Simulation summary

PBEsol predicts that a neutral germanium vacancy (V_Ge) (site 2 of 7) in ordered Ge0.875Si0.125 (R3m, No. 160) (Ge-rich environment, 32 atoms per supercell) (remark: doubtful) has a formation energy of 2.16 eV. HSE03 predicts that a (11-20)-oriented ordered In0.5Ga0.5Sb surface (P3m1, No. 156) (4.5-Å-thick slab) has an electron affinity of 3.60 eV. PBEsol predicts that a sheet of Zr2Te2P has a density of states within about 0.4 eV of the Fermi level of 0.381 states/eV per atom. PBE gives a (010)-oriented Al3PAsSb surface (Imm2, No. 44) (4.1-Å-thick slab) a mean distance to the nearest neighbour of 2.414 Å, a distance between the film's outermost nuclei of 3.940 Å and a shortest distance between two atoms of 2.298 Å. PBE gives a (10-10)-oriented CoFe surface (R-3m, No. 166) (5.7-Å-thick slab) a density of states within about 0.2 eV of the Fermi level of 1.072 states/eV per atom, a spin polarisation near the Fermi level of -68.33 % and a largest spin moment on one atom of 2.849 μB. ADP (force field) gives body-centered cubic niobium a volume of 17.7 Å³/atom. Experimentally, Nb (Im-3m) has a volume of 18.07 Å³/atom (diffraction). BLYP gives a (110)-oriented Ni2AgSn surface (Fm-3m, No. 225) (6.5-Å-thick slab) a work function of 4.14 eV. HSE06@PBE gives a 2D sheet of Hf2ZrSe6 (C2/m, No. 12) (2 layers thick) a calculated smallest direct gap of 1.339 eV. RPBE gives a neutral aluminum vacancy (V_Al) in lanthanum aluminate (I4/mcm, No. 140) (supercell size: 40 atoms) a net spin moment of the cell of 2.998 μB and a largest spin moment on one atom of 0.204 μB. PBEsol predicts that NbP (I41md) has a lattice constant a of 3.320 Å, a lattice constant c of 11.29 Å, a density of 6.610 g/cm³, a mean distance to the nearest neighbour of 2.519 Å and a shortest distance between two atoms of 2.519 Å. When it is measured, a = 3.325, c = 11.38 Å (NbP type, room-temperature phase) and the density is 6.54 g/cm³ (β, X-ray). PBEsol gives Ru2CoPt4Ge2Si2 (P3m1) a formation energy of -0.26 eV/atom. HSE06@PBE predicts that a (010)-oriented Ge2BiSbTe5 surface (Cm, No. 8) (9.3-Å-thick slab) (remark: doubtful: differences from other cells or methods may come from unequal k-meshes, smearings or other settings) has a calculated band gap of 0.49 eV. LDA predicts that a sheet of ScGaS3 (P3m1) (1 layer) has a cleavage energy of 0.33 J/m2. PET-OMat-S (machine-learned potential) predicts that Ni2CdPb (P-6m2, No. 187) has a shear modulus (Hill average) of 40.41 GPa, a Young's modulus (Hill average) of 105.9 GPa, an elastic constant C11 of 161.8 GPa, an elastic constant C12 of 75.67 GPa, an elastic constant C13 of 52.04 GPa and an elastic constant C33 of 155.5 GPa. PBEsol predicts that Mn2NiZn (P4/mmm) has a bulk modulus of 137 GPa. r2SCAN gives MgMn6Ge6 (P6/mmm, No. 191) a net magnetic moment of 1.07 μB/atom. In the lab, MgMn6Ge6 (P6/mmm) shows a saturation moment per atom of 0.9385 μB (polycrystal, in a saturating field, 5 K, magnetisation at 9 T). PBE gives a (010)-oriented PtNiGeSi surface (P21/m, No. 11) (7.0-Å-thick slab) a calculated band gap of 0.00 eV. PBEsol gives gold-site cadmium (Cd_Au) in AuInTe2 (R3m, No. 160) (1/7 substitution) a density of states within about 0.4 eV of the Fermi level of 0.242 states/eV per atom. PBE predicts that aluminum-site germanium (Ge_Al) (next to 3 Ag and 9 Al) in CoAg2Al5 (P-3m1, No. 164) (1/20 substitution) has a substitution energy of 0.38 eV. HSE06 gives germanium-site tin (Sn_Ge) in magnesium germanium nitride (P3m1, No. 156) (1/9 substitution) a calculated widest gap near the Fermi level of 1.336 eV and a calculated gap between filled and empty levels of 1.336 eV. In the lab, MgGeN2 (Pna21) shows a band gap of 4.28 eV (film, optical transmittance). RPBE gives a 2D sheet of ordered Sc2S1.5Se1.5 an electron affinity of 4.88 eV. PBEsol predicts that I substituting for S (site 1 of 2) in a sheet of Sn3S5Se (20% I) (remark: doubtful) has a work function of 4.65 eV. PBE+D3(BJ) gives AsP3 (Cm, No. 8) a formation energy of 0.04 eV/atom. SevenNet-l3i5 (machine-learned potential) predicts that ordered GaSb0.125As0.875 (Fmm2, No. 42) (two dopants in close proximity) has an interaction energy of the pair (negative for attraction) of -0.023 eV.